First-principles data

Compound	Space group	System	Method	Remark	Result	expt.
orthorhombic NiCdRbF6	Imma	-	PBE+U	-	heat of formation -2.41 eV per atom	-
monoclinic TlAl3Mg10	Cm	-	PET-MAD-S 1.6 (machine-learned potential)	-	heat of formation -0.01 eV per atom	-
cubic scandium bismuthide	Fm-3m	using the ScSb cell parameters	DFT (LDA)	-	average nearest-neighbor distance ⟨dNN⟩ 2.877 Å; mean distance between the bismuth site and the 6 closest atoms 2.877 Å	-
rhombohedral SnZn5	R32	using the Au5Sn cell parameters	DFT-PBE	-	average nearest-neighbor distance ⟨dNN⟩ 2.801 Å; mean distance between the zinc site and the 12 closest atoms 3.000 Å	-
tetragonal copper monoselenide	P4/nmm	+0.8% uniaxial strain parallel to [110]	r²SCAN+rVV10	-	minimum optical phonon frequency ω_min at the Γ point (imaginary modes negative) 106.9 cm-1	-
Bi3SbTe6	-	sheet, -3% biaxial strain in its plane	PBE+D3(BJ)	doubtful	conduction band minimum below the vacuum level 3.01 eV	-
tetragonal Ga2Pd2Sr	I4/mmm	-	MACE-MPA-0 (machine-learned potential)	without LO-TO splitting	ω_max(Γ) 172 cm-1	-
C15 yttrium dialuminide	-	-	WC	-	mean density of states in a window of roughly ±0.2 eV centred on EF 0.642 states/eV per atom	-
rhombohedral Sn2SiC	R3m	-	MACE-MPA-0 (machine-learned potential)	-	mean atomic volume 21.1 Å³ per atom	-
FeB-type YNi	Pnma	+3.38% shear strain between [010] and [001]	DFT-PBEsol	-	mean density of states in a window of roughly ±0.2 eV centred on EF 0.760 states/eV per atom	-
orthorhombic Ti2HfBa3O9	Cmm2	-	DFT-PBEsol	-	heat of formation -3.34 eV per atom	-
trigonal ordered W0.5Mo0.5S1.5Se0.5	P3m1	-1% biaxial strain parallel to (0001)	PBE+D3(BJ)	-	conduction-band effective mass 0.50 mₑ	-
KSn2	Fd-3m	-	PBE+D3(BJ)	doubtful	heat of formation -0.23 eV per atom	-
Rb2PdI6	Fm-3m	-	DFT-r2SCAN	-	mean atomic volume 40.4 Å³ per atom	volume 38.87 Å³/atom (diffraction)
monoclinic ordered NiGe0.5Si0.5	P2_1	+2% biaxial strain parallel to (001)	DFT-PBEsol	-	calculated energy gap 0.00 eV	-
tetragonal PtCo2Ir	I-4m2	-0.5% biaxial strain parallel to (100)	DFT-PBEsol	-	lattice constant c 7.412 Å; ρ 16.83 g/cm3; average nearest-neighbor distance ⟨dNN⟩ 2.593 Å; distance from platinum to the closest atom in its first coordination shell 2.593 Å; first-shell Pt bond distance (max.) 2.611 Å; out-of-plane strain ε⊥ for the (100) orientation 0.557 %	-
orthorhombic ordered LaMg1.5Cd2.5	Amm2	-	vdW-DF-C09	-	heat of formation -0.16 eV per atom	-
trigonal ZrWS3Se	P3m1	pressure: 2 GPa	rev-vdW-DF2	-	mean density of states in a window of roughly ±0.2 eV centred on EF 0.284 states/eV per atom	-
hexagonal Nb5TaC6	P-6	-	DFT-r2SCAN	-	mean atomic volume 12.2 Å³ per atom	-
cubic FeLaTe3	Pm-3m	-	r²SCAN+rVV10	-	mean density of states in a window of roughly ±0.2 eV centred on EF 1.190 states/eV per atom; spin polarisation of the electronic states near the Fermi level -64.04 %; maximum site-projected spin moment 2.995 μ_B	-
orthorhombic carbon dioxide	C222_1	-	MACE-MPA-0 (machine-learned potential)	-	heat of formation -0.93 eV per atom	-
orthorhombic ordered Hf0.5Ti0.5Ge	Pmma	-1.2% uniaxial strain parallel to [001]	DFT-PBEsol	-	unit-cell parameter a 7.585 Å; unit-cell edge length b 3.794 Å; lattice constant c 4.670 Å; ρ 9.184 g/cm3; average nearest-neighbor distance ⟨dNN⟩ 2.683 Å; distance from titanium to the closest atom in its first coordination shell 2.683 Å	-
cubic Ni3CoSi8	Pm-3m	+2.25% shear deformation between [001] and [110]	SevenNet-0 (machine-learned potential)	-	E(ε) − E(0) 0.610 meV/atom; shear stress 0.686 GPa	-
Hf2CN	P-3m1	-	PET-MAD-S 1.6 (machine-learned potential)	-	mean atomic volume 12.0 Å³ per atom	-
orthorhombic ordered Sn0.5Si0.5O2	Cmmm	-	SCAN	-	mean atomic volume 9.8 Å³ per atom	-
monoclinic SnGe2SiS5	Cm	-	DFT-PBE	-	mean atomic volume 22.4 Å³ per atom	-
tetragonal ordered SrZr0.5Ti0.5O3	I4/m	-	DFT-PBE	doubtful	conduction-band effective mass 0.77 mₑ	-
rhombohedral BTO	R3m	+1.6% uniaxial strain parallel to [0001]	GW (G₀W₀@LDA)	-	calculated energy gap 4.15 eV	unstrained BaTiO3 (tetragonal perovskite): band gap 3.2 eV (approximate value)
tungsten telluride	-	nanosheet, uniaxial strain εyy = +4%, y in-plane and ⊥ shortest lattice vector	DFT-PBEsol	-	mean density of states in a window of roughly ±0.2 eV centred on EF 0.236 states/eV per atom	-
WC-type zirconium monotelluride	-	-	DFT-PBE	without LO-TO splitting	ω_max(Γ) 200 cm-1	-
SnWO5	Cm	-	DFT-r2SCAN	doubtful	hole effective mass (harmonic mean over directions) 5.486 mₑ	-
monoclinic WNbO4	P2_1/c	pressure: 4 GPa	DFT-r2SCAN	-	mean density of states in a window of roughly ±0.4 eV centred on EF 0.890 states/eV per atom	-